DFT results

RbHgBiBr3Cl3 (space group P1) was studied in DFT (PBEsol), where its ε∞ (isotropic average) equals 3.549 and its polarization-averaged long-wavelength refractive index equals 1.884.
Within r2SCAN+D3(BJ), B2AsP (space group Cm) is found to have an ε∞ (isotropic average) of 8.936 and a polarization-averaged long-wavelength refractive index of 2.989.
Within DFT (PBEsol), CaSc2Se4 (space group I422) (on the lattice of CaAl2Se4) (remark: doubtful) is found to have an ε∞ (isotropic average) of 8.409 and a polarization-averaged long-wavelength refractive index of 2.900.
CaGeTe2 (space group C2/m) was studied in DFT (PBEsol), where its ε∞ (isotropic average) equals 13.71 and its polarization-averaged long-wavelength refractive index equals 3.702.
zinc-blende beryllium selenide was studied in DFT (LDA), where its ε∞ (isotropic average) equals 6.115, its polarization-averaged long-wavelength refractive index equals 2.473 and its birefringence Δn (ne − no) equals 0.000. In the lab, it shows an electronic permittivity of 6.1.
Within SOGGA, Au2GeSiS4 (space group Fmm2) (cell parameters taken from Ag2GeSiS4) (remark: doubtful) is found to have an ε∞ (isotropic average) of 11.00 and a polarization-averaged long-wavelength refractive index of 3.317.
KVCl6 (space group F-43m) was studied in EV93 (remark: doubtful), where its ε∞ (isotropic average) equals 3.471 and its polarization-averaged long-wavelength refractive index equals 1.863.
Na2CdZrO4 (space group I-4) was studied in AK13, where its ε∞ (isotropic average) equals 2.832, its polarization-averaged long-wavelength refractive index equals 1.683 and its birefringence Δn (ne − no) equals 0.069.
BaCaMo2O8 (space group I-4) was studied in DFT (PBEsol), where its ε∞ (isotropic average) equals 3.856, its polarization-averaged long-wavelength refractive index equals 1.964 and its birefringence Δn (ne − no) equals -0.001.
BaLa2O4 (space group Fd-3m) was studied in DFT (PBEsol), where its ε∞ (isotropic average) equals 4.040, its polarization-averaged long-wavelength refractive index equals 2.010 and its birefringence Δn (ne − no) equals 0.000.
monoclinic sodium azide was studied in DFT (r2SCAN), where its ε∞ (isotropic average) equals 2.274 and its polarization-averaged long-wavelength refractive index equals 1.508. Experimentally, NaN3 (R-3m) has an electronic permittivity of 2.2 and a refractive index of 1.38 (in the basal plane).
Mg4Cd2TeSe5 (space group P1) was studied in DFT (r2SCAN), where its ε∞ (isotropic average) equals 4.964 and its polarization-averaged long-wavelength refractive index equals 2.228.